Calculated properties

* AlPO$_4$ (aluminum phosphate) (I$\bar{4}$), -0.75% biaxial strain in the (001) plane: DFT (r2SCAN) lattice constant a 4.960 Å, lattice constant c 7.411 Å, density 2.222 g/cm³, mean distance to the nearest neighbour 1.563 Å, shortest distance from P to its first shell of neighbours 1.527 Å, longest distance from P to its first shell of neighbours 1.527 Å [lab value: unstrained AlPO4 (I-4): a = 4.85, c = 6.6 Å (diffraction); unstrained AlPO4 (phase not stated): density 2.56 g/cm³ (296 K)]
* CsH$_2$AsO$_4$ (cesium dihydrogen arsenate) (P2$_1$): HSE06@PBE calculated band gap 5.68 eV
* Zr2AgIn (P4mm): DFT (LDA) (remark: doubtful) lattice constant c 6.545 Å
* M-type lutetium tantalate, -1% biaxial strain in the (010) plane: DFT (PBE) energy relative to the unstrained cell 3.068 meV/atom, mean in-plane stress, positive in tension -3.886 GPa
* Al$_4$SSe$_2$Te, atomically thin sheet, +3% biaxial strain in its plane: DFT (LDA) energy relative to the unstrained cell 14.34 meV/atom, mean in-plane stress, positive in tension 2.462 N/m
* CdIn$_2$S$_4$ (cadmium indium sulfide) (Fd$\bar{3}$m): DFT (LDA) formation energy -0.72 eV per atom
* PbS$_2$Zn (R3m): HSE06@PBE calculated smallest direct gap 2.389 eV
* H$_3$LiSn (P4mm): MACE-MPA-0 (machine-learned potential) lowest optical phonon at the zone centre (negative if imaginary) -551.5 cm⁻¹
* Au$_2$Br$_5$Cs$_2$I (Fmm2): PBE0 calculated smallest direct gap 1.696 eV
* Ru2Co (P-3m1): DFT (PBE) volume 13.0 Å³ per atom
* AlGa$_2$InO$_6$ (Cm): DFT (PBE) volume 11.6 Å³ per atom
* rock salt titanium carbide: DFT (PBE) volume 10.2 Å³ per atom [lab value: volume 10.13 Å³/atom (diffraction)]
* Ag$_4$CaCd$_2$Sn (R$\bar{3}$m): PET-OMAD-S (machine-learned potential) lowest optical phonon at the zone centre (negative if imaginary) 31.30 cm⁻¹
* Ba$_2$O$_9$SrTi$_3$ (P4/mmm), -4.5% uniaxial strain along [100]: DFT (r2SCAN) hole mass (harmonic mean over directions) 1.195 m_e, energy relative to the unstrained cell 25.21 meV/atom, uniaxial stress, positive in tension -14.97 GPa
* GaAlPBi (Pmm2): DFT (PBE) lattice constant a 4.187 Å, lattice constant b 4.206 Å, lattice constant c 6.016 Å, density 5.278 g/cm³, mean distance to the nearest neighbour 2.522 Å
* MgZnO2 (R-3m): WC energy relative to the Pmn21 structure -4.10 meV/atom
* MgTe (magnesium telluride) (P6$_4$22): MACE-MPA-0 (machine-learned potential) volume 30.2 Å³ per atom [lab value: MgTe (P63mc): volume 33.00 Å³/atom (diffraction)]
* Co3S4 (Fd-3m): PW91 density of states within about 0.4 eV of the Fermi level 0.680 states/eV per atom
* ScInN2 (R-3m): DFT (PBEsol) bulk modulus 196 GPa
* PtSSe$_3$Sn (P3m1): PBE+D3(BJ) volume 21.9 Å³ per atom
* CrSi$_2$ (chromium disilicide) (I4/mmm): PET-OMat-S (machine-learned potential) shear modulus (Hill average) 161.6 GPa, Young's modulus (Hill average) 380.4 GPa, energy relative to the P6422 structure -29.96 meV/atom, Poisson's ratio (Hill average) 0.177, longitudinal speed of sound in a polycrystal 9.072 km/s, transverse speed of sound in a polycrystal 5.683 km/s [lab value: CrSi2 (P6222): shear modulus 153.3 GPa (single crystal), Young's modulus 354.6 GPa, Poisson's ratio 0.16 (single crystal)]
* CdSiTi$_2$ (Pmmm): DFT (r2SCAN) volume 16.4 Å³ per atom
* 4H-SiC (P63mc), +0.5% uniaxial strain along [0001]: PET-OMat-S (machine-learned potential) energy relative to the unstrained cell 0.418 meV/atom, uniaxial stress, positive in tension 2.575 GPa
* Cd5HgS6 (P3m1): DFT (r2SCAN) volume 25.6 Å³ per atom